DFT (PBEsol) gives In$_{3}$Te$_{2}$S in P-3m1 a density of states within about 0.2 eV of the Fermi level of 0.460 states/eV per atom.

r2SCAN meta-GGA predicts that ZrMo$_{3}$N$_{4}$ in P-3m1 (at p = 6 GPa) has a volume of 10 Å³/atom.

DFT-LDA predicts that MoZrS$_{4}$ in Cmmm (at p = 3 GPa) has a calculated band gap of 0.0 eV.

r2SCAN+rVV10 predicts that H$_{2}$NiO$_{2}$ in C2/m has a highest zone-centre vibration of the computed cell of 3746 cm⁻¹ and a largest spin moment on one atom of 1.673 μB. When H2NiO2 (beta, brucite type, P-3m1) is measured, the ordered moment is 2 μB (powder, for Ni, neutron diffraction).

DFT (PBEsol) predicts that α-dimagnesium silicate has a longest distance from Mg to its first shell of neighbours of 2.207 Å.

DFT (PBEsol) gives Bi2FeAlO6 in R3 (-1% uniaxial strain along [0001]) (remark: not the ground state) a lattice constant a of 5.483 Å, a lattice constant c of 13.42 Å, a density of 8.509 g/cm³, a mean distance to the nearest neighbour of 1.998 Å, a shortest distance from Al to its first shell of neighbours of 1.884 Å and a longest distance from Al to its first shell of neighbours of 1.967 Å.

DFT (PBEsol) predicts that Ni$_{2}$Sn in P6$_{3}$/mmc has a density of states within about 0.2 eV of the Fermi level of 0.606 states/eV per atom.

DFT (PBE) predicts that gold (Au) has a density of states within about 0.2 eV of the Fermi level of 0.293 states/eV per atom, a mean Fermi velocity of 13.28 10⁵ m/s, a shear modulus (Hill average) of 19.41 GPa, a Young's modulus (Hill average) of 55.63 GPa, an elastic constant C11 of 153.5 GPa and an elastic constant C12 of 131.0 GPa. Measurements on Au (Fm-3m) find a shear modulus of 27.8 GPa (298 K), a Young's modulus of 81 GPa (fcc, 293 K), a C11 of 186 GPa (single crystal, 298 K, adiabatic) and a C12 of 157 GPa (single crystal, 298 K, adiabatic).

DFT-LDA predicts that Au2BiSn in P-6m2 has a volume of 23 Å³/atom.

MACE-MPA-0 (machine-learned potential) predicts that ZrW4N5 in I4/m has a formation energy of -0.4 eV/atom.

PBE+SOC gives Ti$_{2}$SiGe in Pmmm ((001)-plane biaxial strain: +0.5%) a density of states within about 0.2 eV of the Fermi level of 0.603 states/eV per atom.

PET-OMat-S+D3(BJ) (machine-learned potential) gives Hf$_{2}$ZrS$_{6}$ in C2/m a volume of 22 Å³/atom.

rSCAN predicts that filled skutterudite LaRu$_{4}$As$_{12}$ in Im-3 (remark: doubtful: it includes the strain energy of another functional's geometry) has a formation energy of -0.6 eV/atom.

PBE0@PBE predicts that a 2D slab of In$_{4}$Ga$_{2}$Se$_{5}$S (ε$_{biax}$ = +1.5% in plane) has a calculated band gap of 2.9 eV.

PBE+D3(BJ) predicts that 1T-HfSe2 in P-3m1 (remark: doubtful: the gap is so narrow that the bands may be inverted) has a hole mass (harmonic mean over directions) of 0.271 m_e.

HSE06@PBE predicts that SrAl$_{6}$HfO$_{12}$ in C2 (+1.5% (001) biaxial strain, out-of-plane dimension fixed) has a calculated band gap of 5.1 eV.

revPBE gives Mg$_{3}$CdO$_{4}$ in Pm-3m a calculated band gap of 1.2 eV.

DFT (PBE) predicts that magnesium monoxide (MgO) ((111)-plane biaxial strain: -2.4%) has a calculated smallest direct gap of 4.777 eV. In the lab, unstrained MgO (Fm-3m) shows a band gap of 7.7 eV (approximate).

r2SCAN meta-GGA predicts that Zn2STe in P3m1 (remark: without LO-TO splitting) has a highest zone-center phonon frequency of 299 cm-1.

optB88-vdW gives dibismuth tritelluride (Bi$_{2}$Te$_{3}$) in R-3m (at p = 4.5 GPa) a volume of 32 Å³/atom. In experiments on Bi2Te3 (R-3m) at ambient pressure, the volume is 33.87 Å³/atom (diffraction).

PET-OMAD-S (machine-learned potential) gives Ba$_{2}$PbSnO$_{6}$ in P4/mmm ((001)-plane biaxial strain: -3%) a volume of 14 Å³/atom.

r2SCAN meta-GGA predicts that In$_{2}$Ag$_{3}$Sn$_{2}$ in C2/m (remark: doubtful: it includes the strain energy of another functional's geometry) has a formation energy of 0.1 eV/atom.

DFT (PBEsol) gives Na3ScF6 in P21/c (+1% biaxial strain in the (001) plane) a lattice constant a of 5.628 Å, a lattice constant b of 5.870 Å, a lattice constant c of 9.718 Å, a density of 2.853 g/cm³, a mean distance to the nearest neighbour of 2.100 Å and a shortest distance from Sc to its first shell of neighbours of 2.012 Å. Experiment gives Na3ScF6 (P21/c) a = 5.595 Å (single crystal, single-crystal X-ray diffraction, on the paper's own axes). Experiment gives unstrained Na3ScF6 (β, P21/c) a density of 2.87 g/cm³ (X-ray density, X-ray diffraction).

DFT (PBE) gives Nb$_{2}$S$_{5}$ in I4/mmm a density of states within about 0.2 eV of the Fermi level of 0.434 states/eV per atom.

rev-vdW-DF2 predicts that Pb$_{3}$TaPO$_{8}$ in R3m has a density of 8.164 g/cm³, a mean distance to the nearest neighbour of 1.871 Å, a lattice constant a of 5.767 Å, a lattice constant c of 20.37 Å and a mean distance from the Ta site to its 4 nearest neighbours of 1.852 Å.

MACE-MPA-0 (machine-learned potential) gives PtNi$_{3}$GeSi$_{3}$ in Pm a shear modulus (Hill average) of 68.21 GPa, a Young's modulus (Hill average) of 179.1 GPa, a Poisson's ratio (Hill average) of 0.312, a longitudinal speed of sound in a polycrystal of 5.510 km/s, a transverse speed of sound in a polycrystal of 2.877 km/s and an elastic Debye temperature of 404.5 K.

revPBE gives GeSi$_{2}$N$_{4}$ in P2$_{1}$/m ((001)-plane biaxial strain: +1%) a calculated smallest direct gap of 3.582 eV.

WC gives B1 zirconium(III) nitride (remark: doubtful) a mean Fermi velocity of 10.35 10⁵ m/s.

MS2 gives Al$_{5}$GaN$_{6}$ in P31m (remark: doubtful: it includes the strain energy of another functional's geometry) a formation energy of -1.3 eV/atom.

PET-MAD-S 1.6 (machine-learned potential) predicts that GeSi$_{4}$ in Imma has a volume of 21 Å³/atom.

DFT-LDA gives RuMoGeSi$_{3}$ in P4mm a formation energy of -0.3 eV/atom.

r2SCAN meta-GGA gives Y2TaNbO8 in C2 (-1.5% uniaxial strain along [010]) a volume of 12 Å³/atom.